Simulation summary

1. Eu3Sb4S9 (Pnma): B3LYP (remark: it relaxed far from the starting structure) total magnetic moment per atom 1.31 μ_B/atom
2. tungsten tetrachloride (C2/m): revPBE total magnetic moment per atom 0.00 μ_B/atom
3. L21 Ni2HfAl: r2SCAN0 total magnetic moment per atom 0.00 μ_B/atom
4. GdCd4O(BO3)3 (Cm): HSEsol (remark: in its own antiferromagnetic order) total magnetic moment per atom 0.00 μ_B/atom
5. iron aluminate spinel: LDA (remark: in its own antiferromagnetic order) total magnetic moment per atom 0.00 μ_B/atom
6. hexagonal pentatitanium trisilicide: r2SCANh total magnetic moment per atom 0.00 μ_B/atom
7. nickel orthoborate (Pnnm): revPBE+D3 (remark: D3 may have made this false; in its own antiferromagnetic order) total magnetic moment per atom 0.00 μ_B/atom
8. spinel cadmium chromite (Fd-3m): HSE06+D3 (remark: in its own antiferromagnetic order) total magnetic moment per atom 0.00 μ_B/atom
9. tolbachite (copper(II) chloride) (C2/m): SCAN (remark: in its own antiferromagnetic order) total magnetic moment per atom 0.00 μ_B/atom
10. Fe2MnGa (Fm-3m): LAK total magnetic moment per atom 2.38 μ_B/atom
11. CuAl2-type iron digermanide: revTPSS (remark: in its own antiferromagnetic order) total magnetic moment per atom 0.00 μ_B/atom
12. rock salt titanium nitride (Fm-3m): BLYP total magnetic moment per atom 0.00 μ_B/atom
13. 1T-chromium ditelluride (P-3m1): r2SCAN+D4 total magnetic moment per atom 0.85 μ_B/atom; vs lab value: saturation moment per atom 0.5667 μB
14. ZnCr2Se4 (Fd-3m): revPBE total magnetic moment per atom 0.86 μ_B/atom; vs lab value: saturation moment per atom 0.8571 μB (spinel, 2 K, magnetisation)
15. NaMnF3 (Pnma): HSE06 (remark: in its own antiferromagnetic order) total magnetic moment per atom 0.00 μ_B/atom
16. barium manganese fluoride (Cmc21): r2SCAN+U (remark: in its own antiferromagnetic order) total magnetic moment per atom 0.00 μ_B/atom
17. Ba2BiFeS5 (Pnma): r2SCAN+rVV10 (remark: in its own antiferromagnetic order) total magnetic moment per atom 0.00 μ_B/atom
18. Co2FeSi (Fm-3m): r2SCAN+D3 total magnetic moment per atom 1.49 μ_B/atom; vs lab value: saturation moment per atom 1.48 μB (full Heusler)
19. CeNi2Al3 (P6/mmm): rev-vdW-DF2 total magnetic moment per atom 0.00 μ_B/atom
20. filled skutterudite CeOs4P12: revTPSS total magnetic moment per atom 0.00 μ_B/atom
21. Mn3Si (Fm-3m): HSE06+D3 total magnetic moment per atom 0.87 μ_B/atom
22. kagome CsTi3Bi5: LDA total magnetic moment per atom 0.00 μ_B/atom
23. alpha-manganese molybdate: r2SCAN0 (remark: in its own antiferromagnetic order) total magnetic moment per atom 0.00 μ_B/atom
24. NiPS3 (C2/m): PBE0 (remark: in its own antiferromagnetic order) total magnetic moment per atom 0.00 μ_B/atom
25. TiFe (Pm-3m): HSE06 total magnetic moment per atom 0.32 μ_B/atom
26. rock salt cobalt(II) oxide: vdW-DF2 (remark: in its own antiferromagnetic order) total magnetic moment per atom 0.00 μ_B/atom
27. FeGe(OH)6 (P1): HSEsol total magnetic moment per atom 0.14 μ_B/atom
28. CeRhAs (Pnma): OFR2 total magnetic moment per atom 0.00 μ_B/atom
29. D022 TaPd3 (I4/mmm): r2SCAN-L total magnetic moment per atom 0.00 μ_B/atom
30. rutile osmium dioxide: rVV10 total magnetic moment per atom 0.00 μ_B/atom
31. C40 vanadium disilicide: r2SCAN0 total magnetic moment per atom 0.10 μ_B/atom
32. Ca3Fe2Si3O12 (Ia-3d): LDA (remark: in its own antiferromagnetic order) total magnetic moment per atom 0.00 μ_B/atom